Computed values

According to PET-MAD-S 1.6 (machine-learned potential), SrLaAu₃ in Cmcm, no. 63 has a K0 of 57 GPa.
According to AM05, SrCa₃Pt in Pm3̄m, no. 221 has a K0 of 29 GPa.
According to PET-MAD-S 1.6 (machine-learned potential), SrCa₂Ga₂ in I4/mmm, no. 139 has a K0 of 32 GPa.
According to PBEsol, Zr₄Co₃RuSi₄ in P1̄, no. 2 (remark: doubtful: it relaxed to a cell whose proportions differ from the given one's by over 8%) has a K0 of 191 GPa.
At the PBEsol level, YMn3Al2Ga2O12 in C2/m (remark: not the ground state) shows a K0 of 218 GPa.
At the PET-MAD-S 1.6 (machine-learned potential) level, LaYO₃ in C2/m, no. 12 shows a K0 of 121 GPa.
According to PBEsol, ZrNbIr₁₀ in C2/m, no. 12 has a K0 of 335 GPa.
According to rVV10, PtNb₂Te₆ in C2/m, no. 12 has a K0 of 34 GPa.
At the PBEsol level, Mg3Au2In in P4/mmm shows a K0 of 67 GPa.
At the r2SCAN level, CdSnO₃ in R3c, no. 161 shows a K0 of 175 GPa. In experiments on CdSnO3 (phase not stated), the bulk modulus is 185 GPa.
According to r2SCAN, Sc₂Co₃Al in P6₃/mmc, no. 194 has a K0 of 148 GPa.
At the MACE-MPA-0 (machine-learned potential) level, Sc₄As₃Se in Pm3̄m, no. 221 shows a K0 of 84 GPa.
According to MACE-MPA-0 (machine-learned potential), La₄CoNi₃O₁₀ in P1̄, no. 2 has a K0 of 109 GPa.
According to PET-MAD-S 1.6 (machine-learned potential), InPd₄BiSb₂ in Imm2, no. 44 has a K0 of 95 GPa.
At the PET-OMat-S (machine-learned potential) level, CsK₂Br₃ in I4/mmm, no. 139 shows a K0 of 12 GPa.
At the PBEsol level, RuPdSb in F4̄3m, no. 216 shows a K0 of 167 GPa.
At the PBEsol level, V₂Pt₃Pd in Cmmm, no. 65 shows a K0 of 261 GPa.
According to r2SCAN, cubic perovskite SrFeO₃ in Pm3̄m, no. 221 has a K0 of 156 GPa. In the lab, SrFeO3 (Pm-3m) shows a bulk modulus of 146 GPa.
At the PBEsol level, SrCuAs in P6̄m2, no. 187 shows a K0 of 65 GPa.
According to r2SCAN, Mg₄TeS₃ in Cm, no. 8 has a K0 of 52 GPa.
According to SevenNet-l3i5 (machine-learned potential), HgIn₂PbBr₄ in C2/m, no. 12 (remark: doubtful: it relaxed to a cell whose proportions differ from the given one's by over 8%) has a K0 of 6 GPa.
At the PBEsol level, Pd6NiIn5 in Immm shows a K0 of 140 GPa.
At the PET-MAD-S 1.6 (machine-learned potential) level, BaRa₂Al₃Si₃H₃ in R3, no. 146 shows a K0 of 46 GPa.
At the PBEsol level, In₂Ga₃Al₂P₇ in R3m, no. 160 shows a K0 of 79 GPa.
According to rVV10, TaSn4S5Se5 in Cm has a K0 of 32 GPa.
At the MACE-MPA-0+D3(BJ) (machine-learned potential) level, BeSiP₂ in I4̄2d, no. 122 shows a K0 of 108 GPa.
According to PBEsol, Sr₃Pd₂As₃ in Cmcm, no. 63 has a K0 of 57 GPa.
At the PBEsol level, Sr₄Al₅Ga in Amm2, no. 38 shows a K0 of 37 GPa.
At the MACE-MPA-0 (machine-learned potential) level, Ta₂Mn₃Ni in P6₃/mmc, no. 194 shows a K0 of 219 GPa.
At the r2SCAN level, W2Ru2Cu3Ni in Fmmm shows a K0 of 252 GPa.
At the PET-OMAD-S (machine-learned potential) level, Hf3Nb3Pd4Al6 in Amm2 shows a K0 of 143 GPa.
At the PET-OMAD-S (machine-learned potential) level, CdGePAs in I212121 shows a K0 of 65 GPa.